When NbTiSi4 [No. 51] (-4.5% biaxial strain in the (001) plane, other dimensions held) is calculated with r2SCAN, the calculated VBM–CBM gap is 0.00 eV. We ran MACE-MPA-0 (machine-learned potential) on CoPtCu2 [Cmmm] and found that its compression modulus is 167 GPa. When TaNb2N3 [Cmmm] is calculated with MACE-MPA-0 (machine-learned potential), the average volume per atom is 11.1 Å^3/atom. We ran r2SCAN on Nb2CPb [No. 194] and found that its lowest zone-centre optic mode frequency (negative when imaginary) is 51.06 cm-1. When MnKSb [No. 129] is calculated with PET-OMat-S (machine-learned potential), the compression modulus is 24 GPa. We ran PET-OMat-S (machine-learned potential) on Ni8CoFe2Mn [No. 25] (+2.4% uniaxial strain along [010]) and found that its average volume per atom is 11.2 Å^3/atom. We ran MACE-MPA-0+D3(BJ) (machine-learned potential) on Hf2ZrSnS8 [P2/m] (+1.2% biaxial strain in the (001) plane) and found that its average volume per atom is 22.3 Å^3/atom. We ran RPBE on Y2ScInN4 [P2/m] and found that its VRH shear modulus G is 97.21 GPa, its Young's modulus (Voigt–Reuss–Hill average) is 241.0 GPa, its isotropic Poisson ratio (VRH) is 0.239, its longitudinal wave velocity of the polycrystalline aggregate is 6.940 km s⁻¹ and its transverse acoustic velocity v_T in polycrystalline form is 4.062 km s⁻¹. We ran r2SCAN on V2Ti2CN [No. 12] and found that its average volume per atom is 11.7 Å^3/atom. When tetragonal bismuth oxychloride [No. 129] (at 2 GPa) is calculated with PBE+D3(BJ), the calculated VBM–CBM gap is 2.72 eV. In experiments on BiOCl (P4/nmm), the band gap is 3.21 eV (undoped). When SnZn2GeO6 [No. 146] (+1.2% biaxial strain in the (0001) plane) is calculated with LDA, the strain perpendicular to the (0001) plane is -1.030 %. We ran PBE on CdMgS2 [No. 166] (-2.4% uniaxial strain along [11-20]) and found that its average Poisson strain is 0.641 %. When AlCuC2O6 [No. 148] (-1.5% biaxial strain in the (0001) plane) is calculated with HSE03, the calculated smallest valence-to-conduction band gap at the same k-point is 3.143 eV. When InLiCs2Cl6 [No. 166] is calculated with PBE, the formation energy per atom is -1.70 eV atom⁻¹. When Lu2Bi2AsCl [P3m1] (at 3 GPa) is calculated with r²SCAN+D3(BJ), the average volume per atom is 26.2 Å^3/atom. We ran rVV10 on orthorhombic iron selenide [No. 67] (+1.5% biaxial strain in the (001) plane) and found that its total magnetic moment per atom is 0.00 μB/atom. When Ti2SrPbO6 [No. 99] is calculated with HSE06, the calculated smallest valence-to-conduction band gap at the same k-point is 3.938 eV. When Ag5Zn8 [I-43m] (+1.5% uniaxial strain along [111]) is calculated with CHGNet 0.3.0 (machine-learned potential), the E(ε) − E(0) is 0.421 meV atom⁻¹ and the tension-positive uniaxial stress is 0.550 GPa. We ran PET-OMAD-S (machine-learned potential) on Cd3PSb [No. 67] (remark: without LO-TO splitting) and found that its highest phonon wavenumber at q = 0 (without LO–TO splitting) is 280 cm-1. We ran LDA on chalcopyrite lithium indium telluride and found that its average volume per atom is 31.6 Å^3/atom. When GaAlN2 [P3m1] is calculated with LDA, the calculated VBM–CBM gap is 2.59 eV. When BaSrScTaO6 [P42/mmc] is calculated with PW91 (remark: doubtful), the hole conductivity effective mass (directional harmonic mean) is 1.270 m0. We ran PBE on CrLuAsS [No. 129] and found that its calculated VBM–CBM gap is 0.00 eV. When B2 YZn [Pm-3m] is calculated with PBEsol, the a-axis length is 3.520 Å, the mass density is 5.875 g/cc and the average nearest-neighbour interatomic distance is 3.048 Å. Measurements on it find a = 3.577 Å. We ran PBEsol on Sr3ZrSn2O9 [Cmmm] (+2% biaxial strain in the (010) plane) and found that its average volume per atom is 14.0 Å^3/atom. We ran PBEsol on CdPb4Se5 [No. 139] and found that its average volume per atom is 27.4 Å^3/atom. We ran PBE on Mo3V3Ti2 [No. 25] and found that its DOS near E_F (about ±0.2 eV) is 1.229 states/eV per atom. When Ga5CoTi [No. 123] (+2% uniaxial strain along [001], other dimensions held) is calculated with PBE, the calculated VBM–CBM gap is 0.00 eV. We ran WC on Ga3InN2As2 [No. 6] (+2.25% biaxial strain in the (001) plane) and found that its DOS near E_F (about ±0.2 eV) is 0.101 states/eV per atom, its E(ε) − E(0) is 9.436 meV atom⁻¹ and its average in-plane stress (tensile positive) is 3.702 GPa. When delta-titanium hydride [No. 225] (-1.2% uniaxial strain along [111]) is calculated with SCAN, the DOS near E_F (about ±0.2 eV) is 0.511 states/eV per atom, the average v_F is 2.079 10⁵ m/s, the E(ε) − E(0) is -0.755 meV atom⁻¹ and the tension-positive uniaxial stress is 1.332 GPa. When AgCoCa2 [No. 123] is calculated with optB88-vdW, the total magnetic moment per atom is 0.15 μB/atom. We ran PBEsol on HgK2As [No. 194] (+2% biaxial strain in the (10-10) plane, other dimensions held) and found that its average nearest-neighbour interatomic distance is 3.218 Å, its shortest K–neighbor distance in the first coordination shell is 3.464 Å and its maximum distance from K to its first-shell neighbors is 3.619 Å.